DFT results

formula & space group & experiment & functional & result \\
\hline
BaFe2As2 & I4/mmm & - & HSE06 & calculated least direct gap 0.53 eV \\
Ba2CaWO6 & C2/m & Ba2CaWO6 (I4/m): optical gap 3.6 eV (at room temperature, from the onset of optical absorption), band gap 3.6 eV (powder, diffuse reflectance) & r²SCANh & calculated least direct gap 4.19 eV; calculated band gap with spin-orbit coupling 4.17 eV; density 6.70 g/cm³; energy above competing phases -70 meV/atom \\
KCuS & Pnma & - & HSE06 & calculated least direct gap 2.62 eV \\
RbBi2F7 & C2 & - & HSE06 & calculated least direct gap 6.79 eV \\
BeHPO4·H2O & Cc & - & HSE06 & calculated least direct gap 7.42 eV \\
ScB3O6 & C2 & - & r2SCAN & calculated least direct gap 5.08 eV \\
BaSr2SiO5 & I4/mcm & - & r2SCAN & calculated least direct gap 4.56 eV \\
CsYZnTe3 & Cmcm & - & HSE06 & calculated least direct gap 2.19 eV \\